DFT results

1. 10H-ZnS (space group P63mc), -0.8% biaxial strain in the (0001) plane: PBE cell volume per atom 20.0 Å^3/atom; vs experimental value: unstrained ZnS (10-layer polytype, P63mc): volume 19.76 Å³/atom (diffraction)
2. copper indium diselenide (space group Pmn21, No. 31), +2% isotropic strain within the (010) plane: PBE longest Se–X distance (X = first-shell neighbor) 2.732 Å, strain perpendicular to the (010) plane -1.549 %
3. HfTi3C2N2 (space group Pmm2, No. 25), uniaxial [010] strain of +1.5%: PET-OMAD-S (machine-learned potential) energy relative to the unstrained structure 3.646 meV per atom, uniaxial normal stress (compression negative) 7.427 GPa
4. ZrTa2N3 (space group C2/m, No. 12): WC density of states N(E) averaged over approximately E_F ± 0.4 eV 0.388 states/eV per atom
5. K2Mg3Ga3 (space group R3m, No. 160): PET-MAD-S 1.6 (machine-learned potential) (remark: without LO-TO splitting) highest phonon wavenumber at q = 0 (without LO–TO splitting) 226 1/cm
6. ZrWGa6 (space group C2/m, No. 12), +1% isotropic strain within the (010) plane: PBE cell volume per atom 16.6 Å^3/atom
7. wurtzite mercury selenide (space group P63mc, No. 186): PBE bulk modulus B_0 42 GPa; vs experimental value: HgSe (zincblende, F-43m): bulk modulus 50 GPa
8. niobium dioxide, atomically thin sheet, uniaxially strained by -1.6% along a shortest lattice vector: PET-OMAD-S (machine-learned potential) energy relative to the unstrained structure 2.637 meV per atom, in-plane uniaxial stress (+ tensile, − compressive) -2.097 N/m